Simulation summary

InSr2O3H (space group No. 107) / MACE-MPA-0 (machine-learned potential) / volume per atom 16.2 Å³/atom
lonsdaleite Si, (10-10) plane strained biaxially by -1.5% / modified Tersoff (force field) / volume per atom 19.6 Å³/atom [measured: unstrained Si (Fd-3m): volume 20.02 Å³/atom (300 K, diffraction)]
In2HgSe2 (space group No. 166) / DFT-HSE06 / volume per atom 34.9 Å³/atom
PoGa2Se4 (space group No. 87) / DFT (LDA) / volume per atom 25.3 Å³/atom
PbZnS2 (space group Pmn21), at 1 GPa / DFT-PBEsol / volume per atom 23.8 Å³/atom
AuLuO2 (space group No. 166) / DFT-HSE06 / volume per atom 15.9 Å³/atom
Lu2C3N6 (space group No. 12) / MS1 / volume per atom 12.1 Å³/atom [measured: Lu2C3N6 (R32): volume 15.16 Å³/atom (293 K, diffraction)]
WRuO5 (space group No. 38) / HISS / volume per atom 12.6 Å³/atom
InAl2AsP2 (space group P3m1) / DFT-r2SCAN / volume per atom 23.0 Å³/atom
AgAuSr (space group No. 187) / DFT-PBEsol / volume per atom 25.0 Å³/atom
PtRu (space group No. 129) / SCAN / volume per atom 14.1 Å³/atom
wurtzite InAs (space group No. 186), uniaxial strain ε = +2% along [11-20] / DFT-HSE06 / volume per atom 28.7 Å³/atom [measured: unstrained InAs (F-43m): volume 27.79 Å³/atom (diffraction)]
IrPdGeSi (space group No. 99) / SG4 / volume per atom 14.5 Å³/atom
HfPt4Se9Te (space group P3m1) / r2SCAN+D3(BJ) / volume per atom 22.3 Å³/atom
SnFr2Cl4 (space group No. 139) / MS0 / volume per atom 39.2 Å³/atom
Sn2CdPb2S5 (space group No. 166), (0001) plane strained biaxially by +1.5% / DFT-r2SCAN / volume per atom 24.9 Å³/atom
SrCaPb2TeSe2S (space group Pm) / DFT-PBEsol / volume per atom 28.8 Å³/atom
Cu2CaSiS4 (space group No. 121), uniaxial strain ε = -0.8% along [100] / DFT-PBEsol / volume per atom 19.1 Å³/atom
MnScAsO (space group No. 129) / DFT-r2SCAN / volume per atom 15.4 Å³/atom
RhAuF4 (space group No. 65) / vdW-DF3-opt1 / volume per atom 15.1 Å³/atom
PtPdCr6N2 (space group No. 225) / MACE-MPA-0 (machine-learned potential) / volume per atom 11.2 Å³/atom
PtKF6 (space group No. 148) / DFT-PBEsol / volume per atom 14.9 Å³/atom
ZnTeO4 (space group No. 13), (010) plane strained biaxially by +3.6% / r2SCAN+D3(BJ)-ATM+SOC / volume per atom 11.5 Å³/atom
LaInGa (space group P3m1) / DFT-PBEsol / volume per atom 25.8 Å³/atom
Ni5CoSc2B4 (space group No. 65) / DFT-r2SCAN / volume per atom 10.2 Å³/atom
BiMgCs (space group No. 129) / MACE-MPA-0 (machine-learned potential) / volume per atom 39.6 Å³/atom
MnPt5 (space group Cmmm) / HSEsol / volume per atom 14.7 Å³/atom
ordered TaW0.5Mo1.5 (space group No. 123) / r2SCAN-L / volume per atom 16.5 Å³/atom
MgZn5TeSSe4 (space group Cm) / DFT (LDA) / volume per atom 22.8 Å³/atom
Si3N (space group P6322) / TM / volume per atom 11.9 Å³/atom
Y2O3 (space group No. 60), under 20 GPa / DFT-PBEsol / volume per atom 12.5 Å³/atom [measured: Y2O3 (Ia-3) at ambient pressure: volume 15.07 Å³/atom (298 K, diffraction)]
In2Ca2S5 (space group No. 164), (0001) plane strained biaxially by +1.6% / vdW-DF2 / volume per atom 27.8 Å³/atom